compound & symmetry & case & measured & functional & remark & highest Γ-point phonon frequency [1/cm] \\
\hline
GaIn$_{2}$As$_{2}$Sb & P-3m1, trigonal & (0001) biaxial strain, ε = -1.6% & - & MACE-MPA-0 (machine-learned potential) & without LO-TO splitting & 130 \\
TaO$_{2}$F (tantalum dioxide fluoride) & P4/mmm, tetragonal & - & - & PBE & without LO-TO splitting & 513 \\
PbGe$_{3}$ & P-6m2, hexagonal & constrained to the SnGe$_{3}$ lattice & - & MACE-MPA-0 (machine-learned potential) & without LO-TO splitting & 270 \\
Cd$_{2}$AsCl & P3m1, trigonal & -1% strain applied along the [0001] axis & - & PBEsol & without LO-TO splitting & 213 \\
Co$_{3}$S$_{4}$ (cobalt(II,III) sulfide) & Fd-3m, cubic & +2.25% (001) biaxial strain, out-of-plane dimension fixed & Co3S4 (cubic thiospinel, Fd-3m): highest zone-centre phonon = 389 cm⁻¹ (film, Raman spectroscopy) & PBEsol & without LO-TO splitting & 400 \\
In2Ga2P3Bi & Cm & - & - & PBEsol & without LO-TO splitting & 339 \\
rhombohedral Al4C3 & R-3m & - & highest zone-centre phonon = 864.4 cm⁻¹ (powder, Raman) & PBEsol & without LO-TO splitting & 858 \\
SiGe & Amm2 & +2.4% biaxial strain in the (100) plane & Si0.5Ge0.5 (diamond-type random alloy, Fd-3m): highest zone-centre phonon = 490 cm⁻¹ (film, 300 K, Raman scattering) & r²SCAN & without LO-TO splitting & 443 \\
HfTi5C3N3 & Cm & - & - & PET-MAD-S 1.6 (machine-learned potential) & without LO-TO splitting & 713 \\
NiO (nickelous oxide) & - & two-dimensional crystal & - & PET-OMat-S (machine-learned potential) & without LO-TO splitting & 519 \\
HfF$_{2}$I$_{2}$ & Cmmm, orthorhombic & pressurized to 1 GPa & - & PBE+D3(BJ) & without LO-TO splitting & 454 \\
ordered Ta$_{0.2}$Nb$_{0.8}$N & Amm2, orthorhombic & - & - & MACE-MPA-0 (machine-learned potential) & without LO-TO splitting & 569 \\